First-principles data

Lu2CdS4 [Fd-3m] / DFT (PBE) / volume: 24.6 Å³/atom [experiment: volume 23.41 Å³/atom (diffraction)]
Cd2ZnSe3 [I-4m2], +3% biaxial strain in the (001) plane / DFT (PBE) / volume: 28.2 Å³/atom